Computed values

Hf<sub>2</sub>S<sub>3</sub>Se, 2D sheet, uniaxial strain ε<sub>yy</sub> = +1.5%, y in-plane and ⊥ shortest lattice vector | HSE06@PBE | calculated direct gap E<sub>g</sub>,dir 1.895 eV
monoclinic Si<sub>4</sub>GeC<sub>2</sub>Sn (Cm) | GGA-PBE | mean atomic volume 17 A^3/atom
monoclinic SnGeSi<sub>2</sub>O<sub>8</sub> (Pm), -1.5% equibiaxial strain in (100) | GGA-PBEsol | energy relative to the unstrained structure 5.917 meV/atom | mean biaxial stress (tension positive) -6.400 GPa
monoclinic Cs<sub>4</sub>K<sub>2</sub>Mn<sub>2</sub>O<sub>7</sub> (cesium potassium manganese oxide) (P2<sub>1</sub>/c) | r²SCAN | magnetic moment 0.4 μ_B/atom
rhombohedral ScGaO<sub>3</sub> (scandium gallium oxide) (R-3) | LDA | direction-averaged hole mass m<sub>h</sub> (harmonic mean) 1.542 m_0
rhombohedral GdGa<sub>2</sub>AlO<sub>6</sub> (gadolinium gallium aluminum oxide) (R3), -1.5% uniaxial strain parallel to [0001] | GGA-PBEsol | unit-cell parameter a 5.158 Å | lattice constant c 13.35 Å | density 6.799 g/cm³ | nearest-neighbor distance averaged over all atoms 1.944 Å | min. Gd–1NN distance 2.197 Å | longest Gd bond length in the first coordination shell 2.484 Å
cubic Au-Sn compound AuSn<sub>2</sub> (Fm-3m) | r²SCAN (remark: doubtful) | avg. Fermi velocity v<sub>F</sub> 9.889 10⁵ m/s
cubic Ce<sub>2</sub>NiZrO<sub>6</sub> (cerium nickel zirconium oxide) (Fm-3m) | GGA-PBE | mean atomic volume 13 A^3/atom
monoclinic W<sub>2</sub>MoSi<sub>6</sub> (tungsten molybdenum silicide) (C2/m), +1.5% equibiaxial strain in (001) | PET-MAD-S 1.6 (machine-learned potential) | mean atomic volume 14 A^3/atom
ScInY2O6 (R3), -3% biaxial strain in the (10-10) plane | PET-OMat-S (machine-learned potential) | energy relative to the unstrained structure 15.91 meV/atom | mean biaxial stress (tension positive) -6.332 GPa
trigonal EuCdZnP<sub>2</sub> (europium cadmium zinc phosphide) (P3m1), +1.5% equibiaxial strain in (11-20) | PW91 (remark: doubtful) | DOS near E<sub>F</sub> (about ±0.2 eV) 0.266 states/eV per atom | spin polarization near the Fermi level 87.27 %
VMoTe<sub>4</sub> (vanadium molybdenum telluride), 2D sheet, lattice parameters set to WMoTe<sub>4</sub> values | BLYP (remark: doubtful) | electron work function 4.6 eV
InTe (Fm-3m) | r²SCAN | mean atomic volume 30 A^3/atom [measured: volume = 29.22 Å³/atom (diffraction)]
rhombohedral PtCoOSe (R3m) | PET-MAD-S 1.6 (machine-learned potential) | frequency of the lowest Γ-point optical mode (negative values denote imaginary frequencies) 105.1 cm⁻¹
monoclinic Cr<sub>3</sub>Se<sub>4</sub>, +2% uniaxial strain parallel to [010] | GGA-PBE | unit-cell parameter a 13.26 Å | unit cell dimension b 3.747 Å | lattice constant c 6.397 Å | density 5.550 g/cm³ | nearest-neighbor distance averaged over all atoms 2.551 Å | min. Se–1NN distance 2.516 Å [measured: Cr3Se4 (C2/m): b = 3.607 Å (diffraction, on the paper's own axes); unstrained Cr3Se4 (monoclinic, NiAs-related, C2/m): density = 5.818 g/cm³ (X-ray density, X-ray diffraction)]
HfNb2TiO8 (Pm), +2.4% uniaxial strain along [100] | GGA-PBEsol | DOS near E<sub>F</sub> (about ±0.4 eV) 0.449 states/eV per atom | energy relative to the unstrained structure 2.634 meV/atom | tension-positive uniaxial stress 3.308 GPa
monoclinic W<sub>3</sub>MoSe<sub>3</sub>Te<sub>5</sub> (Pm), +1.6% [010] uniaxial strain, lateral dimensions fixed | r2SCAN+D3(BJ) | nearest-neighbor distance averaged over all atoms 2.635 Å | min. Se–1NN distance 2.518 Å | longest Se bond length in the first coordination shell 2.702 Å
cadmium monoxide, 2D sheet | MACE-MPA-0 (machine-learned potential) | frequency of the lowest Γ-point optical mode (negative values denote imaginary frequencies) 72.24 cm⁻¹
orthorhombic Na<sub>2</sub>NiF<sub>4</sub> (sodium nickel fluoride) (Pbam) | r²SCAN | maximum local spin moment 1.760 μ_B
orthorhombic PdSeS (Pca2<sub>1</sub>) | GGA-PBEsol (remark: doubtful: it includes the strain energy of another functional's geometry) | formation energy from the elements -0.3 eV/atom
monoclinic HfTi<sub>2</sub>TaSi<sub>8</sub> (hafnium titanium tantalum silicide) (Pm) | r²SCAN | unit-cell parameter a 7.135 Å | unit cell dimension b 3.596 Å | lattice constant c 7.175 Å | density 6.330 g/cm³ | nearest-neighbor distance averaged over all atoms 2.510 Å | conventional-cell β 104.4 °
GeSi3O8 (C2/m), -1.5% biaxial strain in the (100) plane | HSE06@PBE | calculated direct gap E<sub>g</sub>,dir 6.251 eV
tetragonal Cu<sub>2</sub>CdGeO<sub>4</sub> (I4mm) | r²SCAN | density 6.389 g/cm³ | nearest-neighbor distance averaged over all atoms 2.008 Å | unit-cell parameter a 5.463 Å | lattice constant c 6.550 Å | average Ge-site bond length (4 nearest neighbors) 2.008 Å
cubic V-Ni compound V<sub>2</sub>Ni (Fm-3m), at 12 GPa | GGA-PBE | unit-cell parameter a 5.464 Å | density 6.539 g/cm³ | nearest-neighbor distance averaged over all atoms 2.366 Å | min. V–1NN distance 2.366 Å | longest V bond length in the first coordination shell 2.366 Å | volume strain ε<sub>V</sub> -6.426 %